Calculated properties

Crystal; Space group; System; Theory; Result; experiment
rhombohedral CoGe (cobalt monogermanide); R-3m, No. 166; +1% equibiaxial strain in (11-20); rev-vdW-DF2; total magnetic moment per atom 0.12 μB per atom; -
orthorhombic AlGa2P3; Imm2, No. 44; -; PBE; "cell length a 3.895 angstrom; cell length b 11.68 angstrom; c-axis lattice parameter 5.504 angstrom; D_calc 3.439 g/cc; average nearest-neighbour interatomic distance 2.382 angstrom"; -
rhombohedral CaCoCr3O8; R-3m, No. 166; -; PBE+U; cell volume per atom 12.6 Å³ per atom; -
SnS; P4/nmm; -; LDA; theoretical band gap 0.22 eV; SnS (orthorhombic layered, Pnma): band gap 1.15 eV (80 K, optical absorption)
cubic InRu; Pm-3m, No. 221; -; PBE; cell volume per atom 17.1 Å³ per atom; -
hexagonal HfZr; P-6m2, No. 187; at 1.5 gigapascals; PET-OMAD-S (machine-learned potential); cell volume per atom 21.7 Å³ per atom; -
Bi2Te3 (dibismuth tritelluride); -; nanosheet; PBE0@PBE; electron affinity χ 3.92 eV; -
K2BaGeO4; I-4; at 3 GPa; PBEsol; theoretical lowest direct bandgap 3.276 eV; -
trigonal Au2BiGaO4; P-3m1, No. 164; -; GW (G0W0 from PBE); theoretical lowest direct bandgap 1.759 eV; -
monoclinic Al2As3In2P; Cm, No. 8; -0.8% [010] uniaxial strain; PBEsol; "longest P–neighbour distance in the first coordination sphere 2.559 angstrom; average Poisson strain 0.218 %"; -
tetragonal KNbO3 (potassium metaniobate); P4mm, No. 99; -0.75% [110] uniaxial strain; PET-OMAD-S (machine-learned potential); "E(ε) − E(0) 0.554 meV/atom; σ_uniaxial (tensile > 0) -1.807 GPa"; -
orthorhombic Si4TaTi3; Pmmm, No. 47; (100) biaxial strain, ε_∥ = +2.4%, ε_⊥ = 0; LDA; "average nearest-neighbour interatomic distance 2.605 angstrom; minimum first-shell coordination distance d_min of Ta 2.638 angstrom; longest Ta–neighbour distance in the first coordination sphere 2.919 angstrom"; -
orthorhombic C2GeO6; C222, No. 21; -; PBE+U; conduction-band effective mass 0.88 mₑ; -
monoclinic Hf5N6Ti; P2/m, No. 10; -; PBEsol; average of the 6 shortest interatomic distances from the Ti site 2.202 angstrom; -
Pt4Au3; R3m; -; LDA; cell volume per atom 15.6 Å³ per atom; -
L12 Pd3Ti; -; -; PBE; "D_calc 10.10 g/cc; average nearest-neighbour interatomic distance 2.774 angstrom; cell length a 3.923 angstrom; average of the 12 shortest interatomic distances from the Ti site 2.774 angstrom"; a = 3.82 Å (diffraction)